DFT results

When In substituting for Al in Ga5AlSb6 (Pmm2) (1 in 4) is calculated with r2SCAN meta-GGA, the lattice constant a is 4.350 Å, the lattice constant b is 13.08 Å, the lattice constant c is 6.146 Å, the mean distance from the doped site to its 4 nearest neighbours is 2.795 Å and the change in volume per atom is 0.754 %.
When a (110) film of YAuCuIn (about 10 Å thick, with Pt for the outermost Au) is calculated with HSE06 hybrid DFT, the theoretical band gap is 0.00 eV.
When the (010) surface of In3Ga2P3Sb2 (Cm) (4.2 Å film) is calculated with HSE06 hybrid DFT, the ionization energy is 5.57 eV.
When M-gadolinium niobate is calculated with CAM-B3LYP, the theoretical widest gap near the Fermi level is 8.219 eV, the theoretical gap between filled and empty levels is 8.219 eV and the largest spin moment on one atom is 6.846 μB. Measurements on it find an optical gap of 4.93 eV (from a fit that allows for excitons, at an unstated temperature, by diffuse reflectance, on a powder).
When neutral H at an interstitial site (H_i) in triclinic ordered Mg0.1Cd0.1Zn0.8Te (P1) (40-atom cell) is calculated with HSE06 hybrid DFT (remark: doubtful), the theoretical widest gap near the Fermi level is 1.335 eV.
When the (100) surface plane of orthorhombic ordered Hg0.2Zn0.8S0.2Te0.8 (Imm2) (8.5 Å film) is calculated with SOGGA, the ionization energy is 5.31 eV.
When a neutral Mg-on-Zn antisite defect (Mg_Zn) in tetragonal ordered Mg0.5Zn0.5S (I-42d) (32-atom cell, from the pure elements) is calculated with optB86b-vdW (remark: doubtful: it includes the strain energy of another functional's geometry), the formation energy is -1.31 eV.
We ran r2SCAN meta-GGA on tetragonal SrIr2SnSb (P4/nmm) and found that its density of states within about 0.4 eV of the Fermi level is 0.551 states/eV per atom.
When Zr2Ni4GaSb (C2/m) is calculated with r2SCAN meta-GGA, the density of states within about 0.4 eV of the Fermi level is 0.506 states/eV per atom.
When a Li dopant on a Mn site (Li_Mn) (next to 4 Co and 4 Mn) in cubic Mn2CoAl (F-43m) (1 in 16) is calculated with r2SCAN meta-GGA (remark: doubtful), the substitution energy is 0.45 eV.
When a Ga dopant on a Co site (Ga_Co) in L21 MnCo2Sn (25% Ga) is calculated with PBEsol+DMFT, the largest lasting moment of a d shell in the paramagnet is 3.396 μB and the largest instantaneous moment of a d shell is 3.565 μB.
We ran MACE-MPA-0 (machine-learned potential) on TiPt2Cu (P4/mmm) and found that its volume is 14.8 Å³/atom.
We ran DFT (PBEsol) on an Au dopant on an Ir site (Au_Ir) (next to 10 Ir and 2 Rh) in cubic Ir7Rh (Fm-3m) (1 in 28) and found that its density of states within about 0.4 eV of the Fermi level is 0.985 states/eV per atom.
When C1b MnPtSn is calculated with r2SCAN meta-GGA, the bulk modulus is 115 GPa.
When a Ni dopant on a Pt site (Ni_Pt) in tetragonal RuPtAl2 (P4/mmm) (1 in 8) is calculated with HSE06 hybrid DFT, the density of states within about 0.4 eV of the Fermi level is 0.124 states/eV per atom.
We ran MS1 on the (0001) surface plane of rhombohedral YBiO3 (R-3) (4.9 Å film) and found that its electron affinity is 0.94 eV.
We ran DFT-LDA on the (11-20) surface plane of trigonal ordered In0.5Al0.5As (P3m1) (4.1 Å film) (remark: doubtful: it includes the strain energy of another functional's geometry) and found that its surface energy is 0.59 J/m2.
We ran DFT (PBEsol) on RuCu4Ni4 (I4/mmm) and found that its volume is 11.2 Å³/atom.
When an In dopant on a Mg site (In_Mg) (site 1 of 3) in monoclinic Mg5YAg6 (P2/m) (20% In) is calculated with DFT-LDA, the density of states within about 0.4 eV of the Fermi level is 0.291 states/eV per atom.
When tetragonal Zn3SSe2 (I-4m2) is calculated with PET-MAD-S 1.6 (machine-learned potential), the volume is 21.6 Å³/atom.
When a Cl dopant on an O site (Cl_O) (next to 3 Ca and 3 Cd) in trigonal Ca2CdO3 (P-3m1) (1 in 12) is calculated with SCAN (remark: doubtful: the moment doesn't fit the electron count, so bands are partly filled on this k-mesh), the net spin moment of the cell is 0.555 μB and the largest spin moment on one atom is 0.067 μB.
We ran rVV10 on monoclinic PoHgSe2 (C2/m) and found that its lowest optical phonon at the zone centre (negative if imaginary) is 45.37 cm⁻¹.
When the (010) surface plane of monoclinic RbTlO (C2/m) (11.0 Å film) is calculated with HSE06 hybrid DFT, the ionization energy is 3.41 eV.
When a neutral Se vacancy (next to 3 Ca, 2 Ge and 1 Sn) in Ca2SnGeSe4 (P2/m) (32-atom cell, from the pure elements) is calculated with r2SCAN meta-GGA, the formation energy is 2.99 eV.